When Ba2Os2O7 [#227] is calculated with r2SCAN, the theoretical band gap is 0.00 eV.
When GeSn4S2Te3 [#139] is calculated with BEEF-vdW, the theoretical band gap is 0.00 eV.
We ran rVV10 on C6H18AlCl3N2 [#62] (uniaxially strained by +2% along [100], zero transverse strain) and found that its theoretical band gap is 5.63 eV.
We ran HSE06 on diindium trioxide [#12] (4 GPa) and found that its theoretical band gap is 2.18 eV. Experiment gives In2O3 (Ia-3) at ambient pressure a band gap of 2.95 eV (ceramic, diffuse reflectance).
We ran evGW0@r²SCAN on copper(II) niobate [#136] and found that its theoretical band gap is 2.39 eV. Experiment gives CuNb2O6 (phase not stated) a band gap of 1.9 eV (powder, p-type, solution combustion synthesis, calcined at 600 C).
When AgPbOBr [#129] (2 GPa) is calculated with mTASK, the theoretical band gap is 1.61 eV.
We ran PBEsol on Ti2TaVN2 [#99] (biaxially strained by -1% in the (100) plane) and found that its theoretical band gap is 0.00 eV.
We ran mTASK on TaMo3S8 [#44] (at the lattice parameters of TaMo3Se8) and found that its theoretical band gap is 0.00 eV.
When HgZn4Te5 [R3m] (+1% uniaxial strain along [0001]) is calculated with HSE06, the theoretical band gap is 1.22 eV.
When CoRu5Sn6 [C2/m] is calculated with HISS, the theoretical band gap is 0.00 eV.
We ran M08-HX on Mg3Cd3S4Se2 [P3m1] and found that its theoretical band gap is 4.53 eV.
When ScAgHfS4 [Imma] (-3% uniaxial strain along [010]) is calculated with DD-PBE0, the theoretical band gap is 1.42 eV.
When chalcopyrite copper thiogallate (uniaxial strain ε = -3% along [110]) is calculated with HSE06, the theoretical band gap is 2.26 eV. Experiment gives unstrained CuGaS2 (chalcopyrite, I-42d) a band gap of 2.49 eV (direct).
We ran HSE06 on CsRb3Cu2Sn2 [#6] and found that its theoretical band gap is 0.00 eV.
We ran LDA on K3Ag3SbAs [R3m] and found that its theoretical band gap is 1.19 eV.
When C24H16S2 [#14] (1 GPa) is calculated with HSE06+D3, the theoretical band gap is 2.40 eV.